DFT results

| formula | symmetry | system | theory | remark | result | experiment |
|---|---|---|---|---|---|---|
| SiGe7 | P-42m | neutral Si vacancy, under -1.5% of biaxial strain in the (001) plane, 32-atom cell, Ge-rich | DFT-PBEsol | doubtful: it includes the strain energy of another functional's geometry | ΔEf 2.14 eV | - |
| FePtPdNi | Pmmm, orthorhombic | Co at the Pt position, x_Co = 12.5% | DFT-PBEsol | - | DOS within ~0.4 eV of EF 0.916 states/eV per atom; spin polarization around the Fermi energy -49.09 %; total spin magnetic moment of the cell 37.99 μ_B; largest local spin magnetic moment μ_spin 3.102 μ_B | - |
| LuCu5 | F-43m | neutral Cu vacancy (16-fold site), 24-atom cell | DFT (r2SCAN) | - | DOS within ~0.4 eV of EF 0.438 states/eV per atom | - |
| IrPtSi2 | Pmc21 | - | DFT (LDA) | doubtful: it includes the strain energy of another functional's geometry | ΔHf -0.76 eV per atom | - |
| InPS4 | I-4, tetragonal | - | DFT (LDA) | - | lattice parameter a 5.516 angstrom; cell length c 8.908 angstrom | a = 5.6, c = 9.02 Å (structure determination) |
| Ca4PSbO | I4mm, tetragonal | neutral O monovacancy, 35-atom cell, chemical potentials of the pure elements | DFT-PBEsol | - | ΔEf 6.55 eV | - |
| SrGa2 | P6/mmm | - | DFT (r2SCAN) | - | lattice parameter a 4.308 angstrom; cell length c 4.790 angstrom | a = 4.344, c = 4.732 Å (AlB2 type) |
| α-cristobalite SiO2 | P41212 | neutral O interstitial, 24-atom cell, O-rich | SevenNet-l3i5 (machine-learned potential) | - | ΔEf 2.08 eV | - |
| Zr3O | P6322, hexagonal | - | MACE-MPA-0 (machine-learned potential) | - | V/N 18.3 Å³/atom | Zr3O (R-3c): volume = 17.83 Å³/atom (diffraction) |
| CuAg3 | Pm-3m | - | DFT (r2SCAN) | - | S-wave velocity of the polycrystalline material 1.992 km/s; Debye temperature from elastic constants 265.0 K | - |
| Al3N2As | Imm2, orthorhombic | neutral As-on-Al antisite defect (4-fold site), 30-atom cell, chemical potentials of the pure elements | MACE-MPA-0 (machine-learned potential) | - | ΔEf 2.96 eV | - |
| Y2Hf2O7 | C2/m | (010) surface, 4.7 Å film | HSE03 | - | conduction band minimum below the vacuum level 1.68 eV | - |
| bcc iron(110) | Im-3m, cubic | film thickness 10.0 Å | DFT-PBE | - | DOS within ~0.2 eV of EF 1.156 states/eV per atom; spin polarization around the Fermi energy 11.99 %; largest local spin magnetic moment μ_spin 2.541 μ_B | - |
| gallium(II) sulfide | R-3m, rhombohedral | ultrathin sheet, 1-layer slab | revPBE+D3(BJ) | - | valence band maximum below the vacuum level 6.17 eV | GaS (P63/mmc): ionisation energy = 6.5 eV |
| TlScF4 | P4/mmm, tetragonal | - | DFT (r2SCAN) | - | V/N 17.8 Å³/atom | - |
| D022 VPd3(100) | - | film thickness 7.6 Å | WC | - | magnetic moment 0.33 μB per atom | - |
| Mg5CdO6 | C2/m | neutral Mg vacancy (site 1 of 3), 24-atom cell | PBE0 | - | total spin magnetic moment of the cell 2 μ_B; largest local spin magnetic moment μ_spin 0.448 μ_B | - |
| Li2AgBr3(010) | C2/m, monoclinic | film thickness 12.0 Å | PBE+D3 | - | γ_surf 0.43 J m-2 | - |
| chromium sulfide bromide | Pmmn, orthorhombic | ultrathin sheet, 2-layer stack | rev-vdW-DF2 | - | valence band maximum below the vacuum level 5.88 eV | - |
| MoSeTe | P-3m1, trigonal | Sb at the Se position, 1 in every 8 substituted | rev-vdW-DF2 | - | lattice parameter a 3.438 angstrom; cell length c 13.45 angstrom; average nearest-neighbor distance at the 3-coordinate dopant site 2.737 angstrom; relative variation of the volume per atom 0.364 % | - |
| CoCuAl2 | Pmn21, orthorhombic | - | DFT-PBEsol | - | V/N 12.2 Å³/atom | - |
| MoWSi4 | Cmmm | (100) surface, 9.0 Å film | optB86b-vdW | - | DOS within ~0.2 eV of EF 0.461 states/eV per atom | - |
| Zn4Te3Se | Amm2 | - | DFT-PBEsol | - | harmonic mean of the directional hole effective masses 0.179 mₑ; polycrystalline shear modulus in the Voigt-Reuss-Hill approximation 24.69 GPa; VRH Young's modulus 64.16 GPa; maximum zone-centre phonon frequency ω_max of the modelled cell 197.0 1/cm; Hill-averaged Poisson ratio 0.299; vL (polycrystal) 3.904 km/s | - |
| ordered Sn0.75Si0.25C | P-43m, cubic | - | DFT-PBE | - | conduction-band effective mass 2.33 mₑ | - |
| Mo3S5Se | Cm, monoclinic | ultrathin sheet, 1-layer slab | HSE06@PBE | - | calculated band gap 2.32 eV | - |
| rhombohedral bismuth(11-20) | R-3m, rhombohedral | film thickness 4.6 Å | DFT (LDA) | - | workfunction 4.08 eV | Bi (R-3m): work function = 4.22 eV (photoelectric) |
| ordered W0.25Mo0.75Se2 | P-6m2, hexagonal | In at the Mo position (site 1 of 2), 1 in every 9 substituted | rev-vdW-DF2 | doubtful: the moment doesn't fit the electron count, so bands are partly filled on this k-mesh | total spin magnetic moment of the cell 0.719 μ_B; largest local spin magnetic moment μ_spin 0.200 μ_B | - |
| SnPtS2Se2 | P3m1, trigonal | Sb at the Sn position, 1 in every 4 substituted | PBE+D3(BJ) | doubtful: the moment doesn't fit the electron count, so bands are partly filled on this k-mesh | total spin magnetic moment of the cell 0.555 μ_B; largest local spin magnetic moment μ_spin 0.073 μ_B | - |
| ordered W0.5Mo0.5S1.75Se0.25 | Pm, monoclinic | neutral W-on-Mo antisite defect (next to 6 S), 24-atom cell, chemical potentials of the pure elements | PBE+D3(BJ) | - | ΔEf 0.19 eV | - |
| ordered In0.6Ga0.4As(100) | Imm2, orthorhombic | film thickness 4.2 Å | DFT (r2SCAN) | - | valence band maximum below the vacuum level 5.42 eV | - |
| Mn2Fe3Ni7 | Fmmm, orthorhombic | Ag at the Ni position (next to 4 Fe, 4 Mn and 4 Ni), x_Ag = 14.3% | DFT (r2SCAN) | - | DOS within ~0.4 eV of EF 0.644 states/eV per atom; spin polarization around the Fermi energy -56.55 %; total spin magnetic moment of the cell 21.15 μ_B; largest local spin magnetic moment μ_spin 3.680 μ_B | - |
| ordered Mg0.5Cd0.25Zn0.25O(11-20) | P3m1, trigonal | film thickness 6.7 Å | PBEsol+D3 | - | conduction band minimum below the vacuum level 3.88 eV | - |